Simulation summary

Sc2InGa2N5 [P-1], P-1 order with 56% unlike pairs | DFT (r2SCAN) | harmonic average of the effective mass of holes over crystal directions: 0.843 m0
MgSc2Te4 [Ama2] | DFT (r2SCAN) | harmonic average of the effective mass of holes over crystal directions: 1.464 m0 | G_H: 7.42 GPa | Hill-averaged Young's modulus: 19.74 GPa | ν (Hill average): 0.331 | aggregate compressional wave velocity V_P: 2.718 km s⁻¹
ScGa2Al4P7 [Imm2] | DFT (r2SCAN) | harmonic average of the effective mass of holes over crystal directions: 0.489 m0
Cd2Zn5S5Se2 [R3m] | DFT (PBEsol) | harmonic average of the effective mass of holes over crystal directions: 0.305 m0
CdMg3O7Zn3 [R3m] | DFT (PBEsol) | harmonic average of the effective mass of holes over crystal directions: 0.599 m0
Cl4GeLi2 [I4/mmm] | r2SCAN+rVV10 | harmonic average of the effective mass of holes over crystal directions: 0.178 m0
C3H20N4O10 [Fmm2], at 2 GPa | r2SCAN+D3(BJ)-ATM (remark: doubtful) | harmonic average of the effective mass of holes over crystal directions: 5.433 m0
wurtzite SZn, applied [1-100]–[11-20] shear of +2.4% | DFT-LDA | harmonic average of the effective mass of holes over crystal directions: 0.443 m0 | strain-induced change in total energy: 1.207 meV atom⁻¹ | shear stress component: 0.875 GPa; vs lab value: unstrained SZn (P63mc): hole mass = 1.4 m_e (along c, top)
C12H12S4 [P21/c], under an applied pressure of 4 GPa | optB88-vdW | harmonic average of the effective mass of holes over crystal directions: 0.659 m0
Al5InSb2As4 [P3m1] | revTPSS | harmonic average of the effective mass of holes over crystal directions: 0.209 m0 | 50th-percentile optical transition energy: 3.980 eV
C10H10Au2Cl2N2Se2 [P-1] | rVV10 | harmonic average of the effective mass of holes over crystal directions: 2.786 m0 | G_H: 4.03 GPa | Hill-averaged Young's modulus: 11.08 GPa | ν (Hill average): 0.376
Br6PdTe2 [P-1] | rVV10 | harmonic average of the effective mass of holes over crystal directions: 1.463 m0